Simulation summary

Formula, Symmetry, Case, Functional, Remark, Result, lab value
AlSiSe, R-3m, constrained to the AlSiS lattice, hybrid DFT (HSE06), -, calculated smallest direct gap 2.758 eV, -
HfPb2GeO8, Cmm2, -, TPSSh, -, calculated smallest direct gap 1.248 eV, -
KRbMg3GeP4, P2, uniaxial strain ε = -1.2% along [001], optB88-vdW, -, calculated smallest direct gap 1.229 eV, -
ordered In0.75Ga0.25Se0.5S0.5, R3m, "+3% strain along [11-20], no Poisson relaxation", r2SCAN-L, -, calculated smallest direct gap 0.748 eV, -
Pb6S2Se3Te, C2/m, -, hybrid DFT (HSE06), -, calculated smallest direct gap 0.629 eV, -
TeSe3O8, Ama2, -3% uniaxial strain along [010], HSE06+D3(BJ), -, calculated smallest direct gap 4.897 eV; energy relative to the unstrained structure 1.382 meV/atom; tension-positive uniaxial stress -1.032 GPa, -
B2PSb, R3m, uniaxial strain ε = +1.5% along [0001], TASK, -, calculated smallest direct gap 1.339 eV, -
BaSiTeO6, P-6c2, -, hybrid DFT (HSE06), -, calculated smallest direct gap 5.487 eV, -
Ca2MgSe3, P-3m1, -, GW (G0W0@r2SCAN), -, calculated smallest direct gap 4.403 eV, -
Hg4Zn2S3Se3, P3m1, -, revPBE0, -, calculated smallest direct gap 1.127 eV, -
ordered Si0.5Ge0.125Sn0.375, P-43m, -, hybrid DFT (HSE06), -, calculated smallest direct gap 1.021 eV; GH 46.75 GPa; polycrystalline Young's modulus (Hill) 114.3 GPa; c11 114.9 GPa; c12 45.74 GPa; c44 57.18 GPa, -
Pb2Hg3Te5, I-4m2, on the lattice of Cd2Hg3Te5, hybrid DFT (HSE06), -, calculated smallest direct gap 1.114 eV, -
cadmium diarsenide, I4122, "+1.6% strain along [001], no Poisson relaxation", mBJ, -, calculated smallest direct gap 1.377 eV, -
Si3Ge2Sn, I-4m2, uniaxial strain ε = +2.4% along [001], DFT-PBEsol, -, calculated smallest direct gap 0.198 eV, -
BeZnHg4Se4Te2, Cm, at p = 4 GPa, hybrid DFT (HSE06), -, calculated smallest direct gap 0.661 eV, -
SnGe7, I-42m, -, hybrid DFT (HSE06), doubtful, calculated smallest direct gap 0.299 eV, "SnGe7 (alloy, Fd-3m): band gap 0.46 eV (film, 295 K, photoluminescence peak)"